DFT results

Task: estimate the DFT (PBE) result for a nanosheet of Mo3Te2Se4.
Answer: electron affinity (EA) 3.78 eV

Task: estimate the MACE-MPA-0 (machine-learned potential) result for the barium strontium hafnium oxide BaSrHf2O6 (I-42m, No. 121) (remark: without LO-TO splitting).
Answer: highest phonon wavenumber at q = 0 (without LO–TO splitting) 769 cm^-1

Task: estimate the DFT (PBE) result for the (110) surface of chalcopyrite AgInSe2 (I-42d) (4.4 Å film).
Answer: mean nearest-neighbor separation 2.560 angstrom, distance between the top and bottom atomic planes of the slab 3.186 angstrom and shortest interatomic distance 2.549 angstrom

Task: estimate the DFT (PBE) result for the (110) surface of AgCuNiSn (F-43m) (6.7 Å film).
Answer: computed Eg 0.00 eV

Q: What does LDA (VWN) give for the (110) surface plane of hafnium titanium carbide HfTiC2 (P4/mmm, No. 123) (thickness t = 8.9 Å)?
A: The computed Eg is 0.00 eV.

Q: What does DFT (PBE) give for BaPb2Zr2TiO9 (P3m1, No. 156)?
A: The mh* (harmonic average over directions) is 1.707 m_0 and the highest Γ-point phonon frequency of the simulation cell is 765.3 cm^-1.

Q: What does DFT (PBEsol) give for the (110) chalcopyrite AgAlSe2 surface (I-42d, No. 122) (thickness t = 8.4 Å)?
A: The mean nearest-neighbor separation is 2.413 angstrom, the distance between the top and bottom atomic planes of the slab is 7.360 angstrom and the shortest interatomic distance is 2.303 angstrom.

Task: estimate the SevenNet-l3i5 (machine-learned potential) result for a Rb_i^× center in rubidium potassium titanium chloride RbKTiCl6 (F-43m, No. 216) (36-atom cell, μi = μi(pure element)).
Answer: E_f -1.61 eV

Q: What does DFT (PBEsol) give for the (110) anatase TiO2 surface (I41/amd, No. 141) (thickness t = 12.0 Å)?
A: The electron affinity (EA) is 4.54 eV.
Measurements on TiO2 (anatase, I41/amd) find an electron affinity of 3.9 eV.

Q: What does r2SCAN meta-GGA give for the (110) tetragonal MoB surface (thickness t = 6.5 Å)?
A: The work function is 4.64 eV.

Q: What does DFT (PBE) give for WGeSi (I4mm)?
A: The N(E) within ~0.2 eV of EF is 0.169 states/eV per atom and the avg. Fermi velocity vF is 4.901 10⁵ m/s.

Task: estimate the r2SCAN+rVV10 result for Zr substituting for Hf (next to 4 C and 2 N) in TiHfCN (P4mm) (25% Zr).
Answer: N(E) within ~0.4 eV of EF 0.253 states/eV per atom

Task: estimate the HSE06@PBE result for the sodium lithium niobium oxide NaLiNb2O6 (R3, No. 146).
Answer: computed Eg 5.07 eV

Task: estimate the DFT (PBEsol) result for an Al_Si center (site 2 of 2) in GeSi3O8 (P-4, No. 81) (1/6 substitution).
Answer: unit cell dimension a 5.066 angstrom, c-axis lattice parameter 7.547 angstrom, average nearest-neighbor distance at the 4-coordinate dopant site 1.742 angstrom and change in average atomic volume 5.448 %

Task: estimate the HSE06@PBE result for a nanosheet of indium gallium selenide In5GaSe6 (Cm, No. 8) (layer count 1) (remark: doubtful).
Answer: ionisation energy 6.33 eV

Task: estimate the SevenNet-0 (machine-learned potential) result for the magnesium bismuth titanium oxide MgBi2TiO6 (R-3, No. 148).
Answer: average volume per atom 12.8 Å³ per atom

Q: What does DFT-LDA give for the (11-20) surface of NaCrSe2 (R-3m) (7.6 Å film)?
A: The work function is 4.30 eV.

Task: estimate the PBE+D3(BJ) result for an Al_Ga^× center in lithium gallium aluminum telluride Li2GaAlTe4 (I-4, No. 82) (32-atom cell, μi = μi(pure element)) (remark: doubtful: it includes the strain energy of another functional's geometry).
Answer: E_f -0.30 eV

Task: estimate the DFT (PBEsol) result for Sn3GeO8 (P2).
Answer: average bond length from Sn to its 6 closest atoms 2.071 angstrom and average bond length from Ge to its 6 closest atoms 1.928 angstrom

Task: estimate the r2SCAN+D3(BJ) result for InTe (P-6m2).
Answer: average volume per atom 35.6 Å³ per atom
In experiments on InTe (Fm-3m), the volume is 29.22 Å³/atom (diffraction).

Q: What does DFT-LDA give for Si2CGe (Pm, No. 6)?
A: The N(E) within ~0.4 eV of EF is 0.136 states/eV per atom.

Q: What does DFT (PBE) give for a Ta_Zr center (site 3 of 4) in hafnium zirconium nitride HfZrN2 (P3m1, No. 156) (Ta doping level: 8.33%)?
A: The unit cell dimension a is 3.162 angstrom, the c-axis lattice parameter is 21.87 angstrom, the average nearest-neighbor distance at the 6-coordinate dopant site is 2.239 angstrom and the change in average atomic volume is -0.580 %.

Task: estimate the optB88-vdW result for the (100) surface plane of hafnium tin oxide HfSnO4 (Cmmm, No. 65) (thickness t = 13.5 Å).
Answer: ionisation energy 7.78 eV

Q: What does SevenNet-0 (machine-learned potential) give for the indium gallium aluminum oxide InGaAl2O6 (R3, No. 146)?
A: The incompressibility is 192 GPa.